DFT results

When a sheet of Bi2Sb2STe5 is calculated with DFT (PBE), the calculated energy gap is 0.77 eV.
We ran r²SCANh on M'-TaDyO4 (-3% uniaxial strain along [010]) (remark: not the ground state) and found that its calculated energy gap is 3.93 eV.
When V2NbTiN4 (No. 156) (-4.5% biaxial strain in the (0001) plane) is calculated with r2SCAN meta-GGA, the calculated energy gap is 0.00 eV.
When ordered Zr0.75Ti0.25O2 (No. 38) (at 12 GPa) is calculated with r2SCAN meta-GGA, the calculated energy gap is 3.21 eV.
We ran DFT-LDA on GeSb2S4 (R3m) (+1% uniaxial strain along [0001]) (remark: doubtful: the k-points may have missed a band edge, or a crossing of bands) and found that its calculated energy gap is 0.21 eV.
When Al5CuPt2IrCo (No. 6) (on the lattice of CoIrNi2CuAl5) is calculated with DFT (PBEsol), the calculated energy gap is 0.00 eV.
We ran GLLB-SC on ordered Zr0.5Ti0.5O2 (No. 166) (at 3 GPa) and found that its calculated energy gap is 3.47 eV. Experimentally, Zr0.5Ti0.5O2 (alloy, Pbcn) at ambient pressure has a band gap of 3.65 eV (diffuse reflectance at room temperature).
When MgZnO2 (P4/mmm) is calculated with GW (G0W0 from PBE), the calculated energy gap is 3.36 eV. Experiment gives Mg0.5Zn0.5O (alloy) a band gap of 4.5 eV (film).
When CuIr2 (No. 140) (+1% biaxial strain in the (001) plane) is calculated with DFT (PBEsol), the calculated energy gap is 0.00 eV.
When GeSi2O6 (No. 5) (+0.8% biaxial strain in the (100) plane) is calculated with DFT (PBE), the calculated energy gap is 4.74 eV.
When W2GaCuO8 (No. 3) (+2.25% shear strain between [001] and [010]) is calculated with HSE06 hybrid DFT, the calculated energy gap is 1.36 eV.
When L10 NiFe (P4/mmm) (-1% biaxial strain in the (001) plane) is calculated with DFT (PBEsol), the calculated energy gap is 0.00 eV.